DFT results

YGa2N3 [Cm] (at 5 GPa) was studied in PBEsol, where its lattice constant a equals 12.06 Å, its lattice constant b equals 3.353 Å, its lattice constant c equals 7.934 Å, its density equals 5.791 g/cm³, its mean distance to the nearest neighbour equals 1.968 Å and its shortest distance from Ga to its first shell of neighbours equals 1.885 Å. Within PBE+D3(BJ), TeI2 [P42/mnm] (at 0.5 GPa) is found to have a lattice constant a of 8.139 Å, a lattice constant c of 4.032 Å, a density of 4.742 g/cm³, a mean distance to the nearest neighbour of 2.998 Å, a shortest distance from Te to its first shell of neighbours of 2.998 Å and a longest distance from Te to its first shell of neighbours of 2.998 Å. cubic spinel AgIn5S8 [F-43m] was studied in PBEsol, where its lattice constant a equals 10.81 Å, its density equals 4.930 g/cm³ and its mean distance to the nearest neighbour equals 2.512 Å. Measurements on AgIn5S8 (spinel, Fd-3m) find a density of 4.85 g/cm³ (experimental, not X-ray). Within r2SCAN, stannite Cu2HgSiTe4 [I-42m] (-0.75% uniaxial strain along [110]) is found to have a lattice constant a of 6.128 Å, a lattice constant c of 11.90 Å, a density of 6.436 g/cm³, a mean distance to the nearest neighbour of 2.593 Å, a shortest distance from Cu to its first shell of neighbours of 2.568 Å and a longest distance from Cu to its first shell of neighbours of 2.570 Å. When unstrained Cu2HgSiTe4 (stannite, I-42m) is measured, the density is 6.551 g/cm³ (300 K, X-ray). When unstrained Cu2HgSiTe4 (tetragonal, I-42m) is measured, a = 6.092, c = 11.831 Å. Within PBE, Cu2PbO2 [C2/c] is found to have a lattice constant a of 8.267 Å, a lattice constant b of 8.443 Å, a lattice constant c of 6.109 Å, a density of 7.745 g/cm³, a mean distance to the nearest neighbour of 1.960 Å and a β of the conventional cell of 132.6 °. Measurements on it find a = 8.223, b = 8.289, c = 6.015 Å (diffraction, on the paper's own axes). GaAl3Sb4 [Amm2] was studied in PBEsol, where its lattice constant a equals 4.358 Å, its lattice constant b equals 8.708 Å, its lattice constant c equals 12.29 Å, its density equals 4.539 g/cm³ and its mean distance to the nearest neighbour equals 2.661 Å. HfGeZr2O8 [P1] (+1.5% uniaxial strain along [100]) was studied in PBE, where its lattice constant a equals 5.150 Å, its lattice constant b equals 5.098 Å, its lattice constant c equals 5.379 Å, its density equals 6.679 g/cm³, its mean distance to the nearest neighbour equals 1.966 Å and its shortest distance from Ge to its first shell of neighbours equals 1.833 Å. O3-NaCoO2 [R-3m] (-1.5% uniaxial strain along [0001]) was studied in PBEsol, where its lattice constant a equals 2.899 Å, its lattice constant c equals 15.15 Å, its density equals 5.148 g/cm³, its mean distance to the nearest neighbour equals 2.018 Å, its shortest distance from Na to its first shell of neighbours equals 2.298 Å and its longest distance from Na to its first shell of neighbours equals 2.298 Å. Measurements on unstrained NaCoO2 (O3 three-layer trigonal, R-3m) find a = 2.889, c = 15.609 Å (single crystal, hexagonal setting, single-crystal diffraction). Within PBEsol, Pb6S5Se [C2/m] (at 4 GPa) is found to have a lattice constant a of 12.99 Å, a lattice constant b of 5.811 Å, a lattice constant c of 8.226 Å, a density of 8.357 g/cm³, a mean distance to the nearest neighbour of 2.885 Å and a shortest distance from Se to its first shell of neighbours of 2.906 Å. Within PBE, the cobalt hafnium zirconium silicide Co4HfZrSi4 [Cmmm] (at 10 GPa) is found to have a lattice constant a of 5.204 Å, a lattice constant b of 9.522 Å, a lattice constant c of 5.204 Å, a density of 7.958 g/cm³, a mean distance to the nearest neighbour of 2.340 Å and a shortest distance from Zr to its first shell of neighbours of 2.843 Å. the Ta-Ru-Rh-Co compound TaRuRhCo [Pmmm] (-1.5% uniaxial strain along [010]) was studied in PBEsol, where its lattice constant a equals 3.765 Å, its lattice constant b equals 3.714 Å, its lattice constant c equals 3.825 Å, its density equals 13.78 g/cm³, its mean distance to the nearest neighbour equals 2.644 Å and its shortest distance from Ta to its first shell of neighbours equals 2.644 Å. chalcopyrite copper thiogallate was studied in PBE, where its lattice constant a equals 5.373 Å, its lattice constant c equals 10.63 Å, its density equals 4.270 g/cm³, its mean distance to the nearest neighbour equals 2.316 Å and its shortest distance from Cu to another atom equals 2.314 Å. In the lab, CuGaS2 (I-42d) shows a = 5.34 Å (chalcopyrite, X-ray diffraction) and a density of 4.35 g/cm³ (chalcopyrite). In3PAs2 [P3m1] was studied in PBEsol, where its lattice constant a equals 4.250 Å, its lattice constant c equals 10.42 Å, its density equals 5.351 g/cm³ and its mean distance to the nearest neighbour equals 2.587 Å. Within PBEsol, barium nitridoborate [P212121] (+2.4% biaxial strain in the (001) plane) is found to have a lattice constant a of 4.308 Å, a lattice constant b of 11.23 Å, a lattice constant c of 14.26 Å, a density of 4.714 g/cm³, a mean distance to the nearest neighbour of 1.816 Å and a shortest distance from B to its first shell of neighbours of 1.345 Å. In experiments on Ba3B2N4 (P212121), a = 4.247, b = 11.056, c = 14.757 Å (diffraction, on the paper's own axes). Nb3CN2 [C2/m] was studied in r2SCAN, where its lattice constant a equals 16.33 Å, its lattice constant b equals 3.128 Å, its lattice constant c equals 5.447 Å, its density equals 8.064 g/cm³, its mean distance to the nearest neighbour equals 2.187 Å and its β of the conventional cell equals 109.3 °. Within PBEsol, the cobalt nickel silicide Co3NiSi8 [Pmmm] is found to have a lattice constant a of 3.761 Å, a lattice constant b of 5.324 Å, a lattice constant c of 7.530 Å, a density of 5.068 g/cm³, a mean distance to the nearest neighbour of 2.293 Å and a shortest distance from Ni to its first shell of neighbours of 2.313 Å. Within PBEsol, GeSi2O6 [C222] (-2.25% uniaxial strain along [001]) is found to have a lattice constant a of 5.185 Å, a lattice constant b of 9.147 Å, a lattice constant c of 5.539 Å, a density of 2.842 g/cm³, a mean distance to the nearest neighbour of 1.629 Å and a shortest distance from Si to its first shell of neighbours of 1.613 Å. Zn4S3Se [P3m1] (+1% uniaxial strain along [11-20]) was studied in PBEsol, where its lattice constant a equals 3.832 Å, its lattice constant c equals 12.54 Å, its density equals 4.513 g/cm³, its mean distance to the nearest neighbour equals 2.333 Å, its shortest distance from Zn to its first shell of neighbours equals 2.312 Å and its longest distance from Zn to its first shell of neighbours equals 2.444 Å. the Ti-Ta-Ga-Al compound Ti4TaGa4Al [C2/m] (-2% uniaxial strain along [001]) was studied in PBE, where its lattice constant a equals 8.998 Å, its lattice constant b equals 4.034 Å, its lattice constant c equals 8.767 Å, its density equals 7.080 g/cm³, its mean distance to the nearest neighbour equals 2.774 Å and its shortest distance from Ti to its first shell of neighbours equals 2.751 Å. Within PBE+D3(BJ), HfPtSe2Te2 [Pm] (-3% biaxial strain in the (100) plane) is found to have a lattice constant a of 6.358 Å, a lattice constant b of 3.720 Å, a lattice constant c of 6.035 Å, a density of 9.164 g/cm³, a mean distance to the nearest neighbour of 2.618 Å and a shortest distance from Pt to its first shell of neighbours of 2.594 Å. the Ru-Co-Ni-Al compound Ru2CoNiAl4 [Cmmm] was studied in r2SCAN, where its lattice constant a equals 5.896 Å, its lattice constant b equals 11.48 Å, its lattice constant c equals 2.945 Å, its density equals 7.123 g/cm³, its mean distance to the nearest neighbour equals 2.516 Å and its shortest distance from Al to its first shell of neighbours equals 2.504 Å. MnSnS3 [R3m] was studied in rev-vdW-DF2, where its lattice constant a equals 3.540 Å, its lattice constant c equals 27.73 Å, its density equals 4.465 g/cm³ and its mean distance to the nearest neighbour equals 2.451 Å. Within PBEsol, wurtzite gallium monoarsenide is found to have a lattice constant a of 4.010 Å, a lattice constant c of 6.609 Å, a density of 5.218 g/cm³, a mean distance to the nearest neighbour of 2.461 Å, a shortest distance from Ga to its first shell of neighbours of 2.461 Å and a longest distance from Ga to its first shell of neighbours of 2.472 Å. In experiments on it, a = 3.989, c = 6.564 Å (powder). In experiments on GaAs (F-43m), the density is 5.32 g/cm³ (semi-insulating). Within PBE, the vanadium palladium boride V3Pd20B6 [Fm-3m] is found to have a lattice constant a of 11.55 Å. Within PBEsol, a sheet of CoTiO2Br2 (-2% uniaxial strain in its plane, at right angles to a shortest lattice vector) is found to have a lattice constant a of 3.423 Å, a lattice constant b of 3.691 Å, a mean distance to the nearest neighbour of 2.120 Å, a height between the outermost atoms of 5.448 Å, a shortest distance from Br to its first shell of neighbours of 2.373 Å and a longest distance from Br to its first shell of neighbours of 2.601 Å. Within PBE, YSc6InN8 [Cmmm] (+1.5% biaxial strain in the (001) plane) is found to have a lattice constant a of 6.589 Å, a lattice constant b of 9.359 Å, a lattice constant c of 6.448 Å, a density of 4.890 g/cm³, a mean distance to the nearest neighbour of 2.281 Å and a shortest distance from Sc to its first shell of neighbours of 2.229 Å. WMoO6 [Imma] (+1.2% uniaxial strain along [001]) was studied in LDA, where its lattice constant a equals 7.440 Å, its lattice constant b equals 7.441 Å, its lattice constant c equals 7.912 Å, its density equals 5.699 g/cm³, its mean distance to the nearest neighbour equals 1.809 Å and its shortest distance from W to its first shell of neighbours equals 1.747 Å. Within PBEsol, CoNi2Cu3Sn2 [Pm] (-3% uniaxial strain along [100]) is found to have a lattice constant a of 4.558 Å, a lattice constant b of 4.277 Å, a lattice constant c of 5.278 Å, a density of 9.754 g/cm³, a mean distance to the nearest neighbour of 2.561 Å and a shortest distance from Co to its first shell of neighbours of 2.559 Å. Within r2SCAN, AlN [Fm-3m] is found to have a lattice constant a of 4.034 Å, a density of 4.148 g/cm³ and a mean distance to the nearest neighbour of 2.017 Å. In experiments on AlN (Fm-3m), a = 4.045 Å (powder). In experiments on AlN (phase not stated), the density is 3.26 g/cm³ (298 K, hexagonal). Within PBE, cubic LaAlO3 [Pm-3m] is found to have a lattice constant a of 3.819 Å, a density of 6.374 g/cm³, a mean distance to the nearest neighbour of 2.068 Å, a shortest distance from La to its first shell of neighbours of 2.701 Å and a longest distance from La to its first shell of neighbours of 2.701 Å. When it is measured, a = 3.792 Å (cubic, cubic cell). When LaAlO3 (rhombohedral perovskite, R-3c) is measured, the density is 6.51 g/cm³. HfTiO4 [C2] (-2% biaxial strain in the (001) plane) was studied in PBEsol, where its lattice constant a equals 5.378 Å, its lattice constant b equals 5.384 Å, its lattice constant c equals 5.800 Å, its density equals 6.484 g/cm³, its mean distance to the nearest neighbour equals 1.965 Å and its shortest distance from Ti to its first shell of neighbours equals 1.946 Å. Measurements on unstrained HfTiO4 (Pbcn) find a density of 7.21 g/cm³. SrCa3F8 [Pm-3m] was studied in PBEsol, where its lattice constant a equals 5.515 Å, its density equals 3.561 g/cm³, its mean distance to the nearest neighbour equals 2.376 Å, its shortest distance from F to its first shell of neighbours equals 2.370 Å and its longest distance from F to its first shell of neighbours equals 2.824 Å.